GaCrS₂Br₂ (space group Pmm2, #25), two-dimensional crystal, 2 layers thick
functional: r2SCAN meta-GGA
maximum local spin moment: 2.794 μ_B

CrF₂(010) surface (space group P2₁/c, #14), 4.6 Å thick film
functional: PBE+U
maximum local spin moment: 3.838 μ_B

ZnCr2O4 (space group I41/amd)
functional: GGA-PBE
maximum local spin moment: 2.744 μ_B

FeOCl (space group Pmmn, #59), two-dimensional crystal, 2 layers thick
functional: r2SCAN meta-GGA
remark: not the ground state
maximum local spin moment: 3.816 μ_B

vacancy-ordered double perovskite PtRb₂Cl₆ (space group Fm3̄m, #225), point defect V_Rb⁰, cell size N_atoms = 36
functional: GGA-PBE
maximum local spin moment: 0.091 μ_B

MnTi₃O₈ (space group P6₃mc, #186)
functional: GGA-PBE
maximum local spin moment: 2.743 μ_B

VNiSi (space group F-43m), (110) surface, 3.8 Å film
functional: GGA-PBE
maximum local spin moment: 1.217 μ_B

rock salt EuO(110) surface, 7.0 Å thick film
functional: r2SCAN meta-GGA
maximum local spin moment: 6.609 μ_B

MnMg₄O₅ (space group R3̄m, #166), point defect V_Mg⁰ (site 1 of 2), cell size N_atoms = 40
functional: GGA-PBE
remark: doubtful
maximum local spin moment: 4.375 μ_B

MnTiBa₂O₆ (space group Fm3̄m, #225)
functional: WC
remark: not the ground state
maximum local spin moment: 2.519 μ_B

HoN (space group Fm-3m)
functional: HSEsol
remark: not the ground state
maximum local spin moment: 3.974 μ_B
measured: ordered moment = 8.9 μB (rock salt, for Ho)

TiCoO₃ (space group R3̄, #148)
functional: r2SCAN meta-GGA
maximum local spin moment: 2.538 μ_B
measured: ordered moment = 3.08 μB (ilmenite, for Co, 1.5 K, neutron powder diffraction)